Simulation summary

Q: What does r²SCAN give for the (110) cubic Ag-Cd compound AgCd surface (Pm-3m)?
A: The surface energy is 0.8 J/m^2.

Q: What does our DFT code (r2SCAN) give for 10^16.5 cm⁻³ P-doped CdTe from growth at 1000 °C and anion share 0.2?
A: The log10 hole carrier concentration (cm-3) is 17.67, the decimal logarithm of the compensation charge density in cm⁻³ is 15.76, the log₁₀ of the solute saturation concentration in cm⁻³ is 19.92 and the solute supersaturation Δμ is -1.32 eV.

Task: estimate the HSE (33% exact exchange) defect energies with mass action result for CuGaSe2 containing 10^19.6 Be atoms/cm³, grown at 950 °C, anion richness 1 (0 = anion-poor, 1 = anion-rich) and copper share 1 (remark: in holes, at the solubility limit).
Answer: log10 doping limit (cm⁻³) 20.20

Task: estimate the an estimate of the light of Eu²⁺ (r2SCAN+U ΔSCF, scaled to measurement, and a learned potential's force constants for a structure that it relaxed and DFT didn't) result for KYSiS4 (P21).
Answer: Eu²⁺ 5d-4f PL energy (est.) 2.84 eV

Q: What does r²SCAN give for hexagonal Ti-Au-Al compound TiAuAl (P63/mmc)?
A: The V/N is 16 Å³ per atom.

Task: estimate the HSE result for orthorhombic copper(I) sulfate (Fddd).
Answer: computed direct band gap 3.07 eV

Q: What does RPBE give for the (001) tetragonal cobalt gallium germanide CoGaGe surface (P4/nmm)?
A: The E_ads(C) from RPBE is 3.18 eV.

Q: What does BEEF-vdW give for Os2Pt2Ag (P-3m1)?
A: The magnetic moment per atom is 0.0 μB per atom.

Task: estimate the VASP (mBJ) result for a 0.5-µm-thick Al3GaAs3P layer doped at 1 × 10¹⁵ cm⁻³ (remark: an upper limit).
Answer: log10 tunnel current at BV -20 A/cm²

Task: estimate the r²SCAN result for orthorhombic potassium niobium selenide KNb2Se4 (Pmm2).
Answer: V/N 26 Å³ per atom

Task: estimate the r²SCAN result for Ag2TeS3 (Cc).
Answer: V/N 24 Å³ per atom
Experiment gives it a volume of 22.90 Å³/atom (diffraction).

Task: estimate the r2SCAN+rVV10 result for the (001) surface of ThAsSe (P4/nmm).
Answer: work function Φ 3.9 eV

Q: What does r²SCAN give for hexagonal Gd1 H1 Se1 (P-6m2)?
A: The maximum atomic magnetic moment μ_max is 6.86 μ_B, the magnetisation μ_0M is 0.00 T and the E(lowest non-FM order) − E(FM) is -4 meV per magnetic atom.

Task: estimate the r2SCAN+rVV10 result for the (110) monoclinic thorium phosphide ThP2 surface (P21/m).
Answer: surface energy 0.9 J/m^2

Q: What does r2SCAN+rVV10 give for the (001) monoclinic Ac1 Ca1 I3 Te1 surface (P21/m)?
A: The VBM depth below vacuum is 6.1 eV.

Task: estimate the r²SCAN result for tetragonal Hf-Ni-Ga compound HfNiGa2 (I4mm).
Answer: density ρ 10.45 g/cm³, energy above the convex hull of competing phases -15 meV/atom, cohesive energy E_c 4.75 eV/atom and electronic density of states at the Fermi level N(E_F) 0.34 per eV per atom